Simulation summary

## full-Heusler Co2FeGa
DFT (r2SCAN) results
mean atomic volume: 11.4 Å3/atom
experimental value: volume 11.80 Å³/atom (diffraction)

## Ta2AlC MAX phase in P63/mmc
RPBE results
mean atomic volume: 14.7 Å3/atom

## calcite CaCO3 in R-3c
SCAN results
mean atomic volume: 12.1 Å3/atom
experimental value: volume 12.27 Å³/atom (diffraction)

## monoclinic Ca5(BO3)3F in Cm
r2SCAN0 results
mean atomic volume: 12.4 Å3/atom
experimental value: volume 12.59 Å³/atom (diffraction)

## tetragonal Nd4InSbS9 in P43212
HSE06+D3 results
mean atomic volume: 22.9 Å3/atom
experimental value: volume 23.53 Å³/atom (293 K, diffraction)

## LiGdF4 in I41/a
DFT (PBEsol) results
mean atomic volume: 12.3 Å3/atom

## Na2Ga2GeS6 in Fdd2
HSEsol results
mean atomic volume: 23.2 Å3/atom
experimental value: volume 23.31 Å³/atom (293 K, diffraction)

## skutterudite CeRu4Sb12
r2SCAN+D3 results
mean atomic volume: 23.5 Å3/atom